Simulation summary

HSE run on LaAsS3 (space group Pna21) finished: calculated band gap Eg = 1.8 eV
HSE run on CaO finished: magnetic moment = 0.0 Bohr magnetons per atom
r²SCAN run on Ho4PtGa12 (space group Im-3m) finished: mass per unit volume = 9.07 g/cm³, energy above the lowest-energy combination of other phases = -13 meV atom⁻¹, density of states at the Fermi level = 0.18 per eV per atom
r²SCAN run on Mg4TeSe2S (space group I-42m), (110)-oriented surface finished: surface energy σ = 0.5 J/m²
diffusion Monte Carlo on cohesion (with LDA's fixed nodes) run on Cs2Al2O9P2 (space group P-1) finished: E_coh (DMC) = 5.52 eV per atom
HSE run on SnMnAg2S4 (space group Pmn21) finished: calculated lowest direct bandgap = 1.71 eV, bandgap calculated with spin–orbit coupling (SOC) = 1.71 eV [measured: SnMnAg2S4 (monoclinic): band gap = 2.0 eV]
r²SCAN run on Bi2MgO6 (space group P42/mnm) finished: mass per unit volume = 7.81 g/cm³, energy above the lowest-energy combination of other phases = 14 meV atom⁻¹, cohesive energy per atom = 3.98 eV per atom
r²SCAN run on ZrFeAl (space group Amm2) finished: atomic volume = 16 Å³/atom
rev-vdW-DF2 run on PdLaSb2 (space group P4/nmm) finished: magnetic moment = 0.0 Bohr magnetons per atom
r²SCAN+rVV10 run on Bi6TeO12 (space group R-3) finished: calculated band gap Eg = 2.8 eV
HSE run on low kalsilite (AlKSiO4) finished: calculated band gap Eg = 6.3 eV
HSE run on Li2SiO3 (space group Cmc21) finished: calculated lowest direct bandgap = 7.56 eV
r²SCAN run on Ga2Si2O7 (space group C2/c), (100) surface finished: surface energy σ = 0.9 J/m²
r²SCAN run on merwinite (MgCa3Si2O8), (10-2)-oriented surface finished: surface energy σ = 1.2 J/m²
r²SCAN+rVV10 run on Bi2Te3-type In2Te3 (space group R-3m) finished: magnetic moment = 0.0 Bohr magnetons per atom
HSE run on PtCu2Y2Ba3O10 (space group C2/m) finished: atomic volume = 14 Å³/atom [measured: volume = 14.38 Å³/atom (diffraction)]
r²SCAN run on κ-Co3AlC (space group Pm-3m) finished: heat of formation = -0.1 eV per atom
r²SCAN run on Fe2TcAl (space group Fm-3m), (311) surface finished: surface energy σ = 2.5 J/m²
r²SCAN run on orthorhombic perovskite ScYO3, (010)-oriented surface finished: surface energy σ = 1.4 J/m²
r²SCAN run on TiOF2 (space group P4/mmm) finished: magnetic moment = 0.0 Bohr magnetons per atom
r²SCAN run on Zr2FeCo3 (space group R-3m), (20-25) surface finished: surface energy σ = 2.3 J/m²
r²SCANh run on WMnLi2O6 (space group R3) finished: maximum magnetic moment on an individual atom = 2.46 μ_B, net magnetization = 0.00 T, energy of the lowest non-ferromagnetic order relative to the ferromagnetic state = -5 meV per magnetic atom
r²SCAN run on Sn2MnLu2 (space group P4/mbm) finished: heat of formation = -0.5 eV per atom
r²SCAN+rVV10 run on TlBiSe2 (space group R-3m) finished: atomic volume = 29 Å³/atom